DFT results

When orthorhombic Al3Ga2InAs6 (#25) is calculated with LDA, the atomic volume is 23.1 Å^3/atom.
When orthorhombic ZrBaS3 (#65) is calculated with r²SCAN, the atomic volume is 25.6 Å^3/atom.
When tetragonal ordered Ga0.6Al0.4N (#119) (at 4 GPa) is calculated with PBEsol, the atomic volume is 10.8 Å^3/atom.
We ran SevenNet-0 (machine-learned potential) on cubic Sc6Y2N (#225) and found that its atomic volume is 23.8 Å^3/atom.
We ran HSE06 on monoclinic SnAg (#11) and found that its atomic volume is 22.1 Å^3/atom.
We ran PBEsol on tetragonal SnZnP2 (#115) (+0.8% biaxial strain in the (001) plane) and found that its atomic volume is 22.4 Å^3/atom.
When monoclinic TeO2 (#5) (-3% biaxial strain in the (100) plane) is calculated with r²SCAN, the atomic volume is 15.6 Å^3/atom. Experiment gives unstrained TeO2 (P41212) a volume of 14.66 Å³/atom (diffraction).
When orthorhombic SnHgAg2Se2Te2 (#42) is calculated with SOGGA, the atomic volume is 29.7 Å^3/atom.
We ran PET-MAD-S 1.6 (machine-learned potential) on cubic TiZnF6 (#225) (+1.5% biaxial strain in the (001) plane) and found that its atomic volume is 14.9 Å^3/atom.
When Sc4PSe3 (Pm-3m) (+1% biaxial strain in the (111) plane) is calculated with TM, the atomic volume is 19.8 Å^3/atom.
When AgInTe2 (I-42d) (+2.25% uniaxial strain along [110]) is calculated with HSE06, the atomic volume is 34.5 Å^3/atom. Measurements on unstrained AgInTe2 (I-42d) find a volume of 33.02 Å³/atom (diffraction).
We ran PET-OMat-S (machine-learned potential) on orthorhombic InSc2Y2N5 (#71) and found that its atomic volume is 13.2 Å^3/atom.
When YLiSTe (R-3m) is calculated with r²SCAN, the atomic volume is 25.1 Å^3/atom.
When orthorhombic InScY2N4 (#65) (-3% uniaxial strain along [010]) is calculated with optB88-vdW, the atomic volume is 13.5 Å^3/atom.
When antiperovskite InCo3N is calculated with rMS-RPBEl (remark: doubtful), the atomic volume is 11.2 Å^3/atom.
We ran r²SCAN on tetragonal InO (#139) and found that its atomic volume is 18.3 Å^3/atom.
When orthorhombic AlGaB2P4 (#38) is calculated with PET-OMAD-S (machine-learned potential), the atomic volume is 15.5 Å^3/atom.
We ran r2SCAN+SOC on cubic TaHf3N (#221) and found that its atomic volume is 17.5 Å^3/atom.
We ran PBEsol on monoclinic LaBaBS4 (#12) and found that its atomic volume is 23.5 Å^3/atom.
We ran PBEsol on Ag2SiTeO6 (R3) and found that its atomic volume is 12.2 Å^3/atom.
We ran PBEsol on Na2LiNb3O6 (Cm) and found that its atomic volume is 10.5 Å^3/atom.
When tetragonal CuAg2SiTe4 (#121) (+3% uniaxial strain along [001]) is calculated with PBEsol, the atomic volume is 27.9 Å^3/atom.
When Sn2HfSiO6 (R3) (-3% biaxial strain in the (0001) plane) is calculated with rVV10, the atomic volume is 15.2 Å^3/atom.
We ran PET-OMAD-S (machine-learned potential) on Tl3BiSe3 (R3m) and found that its atomic volume is 29.3 Å^3/atom.
We ran r2SCAN+D3(BJ) on Y2GaSi2 (C2/m) and found that its atomic volume is 20.1 Å^3/atom.
When monoclinic ordered Sn0.5Ge1.5C (#8) (at 4 GPa) is calculated with HSE12s, the atomic volume is 15.7 Å^3/atom.
When MgZnCdSe2Te (Cm) is calculated with r²SCAN, the atomic volume is 28.0 Å^3/atom.
We ran r2SCAN+D3(BJ) on orthorhombic KH2I (#59) (remark: doubtful) and found that its atomic volume is 27.9 Å^3/atom.
We ran r²SCAN on NbWSi2C4 (P3m1) and found that its atomic volume is 11.9 Å^3/atom.
When AgTlI2 (I4/mcm) (at 4 GPa) is calculated with r²SCAN, the atomic volume is 30.1 Å^3/atom. Experimentally, AgTlI2 (I4/mcm) at ambient pressure has a volume of 33.30 Å³/atom (diffraction).
We ran PET-OMAD-S (machine-learned potential) on A15 AuV3 and found that its atomic volume is 13.9 Å^3/atom. Experiment gives AuV3 (Pm-3m) a volume of 15.57 Å³/atom (diffraction).
When rhombohedral Nb5Hf2 (#166) is calculated with r²SCAN, the atomic volume is 19.1 Å^3/atom.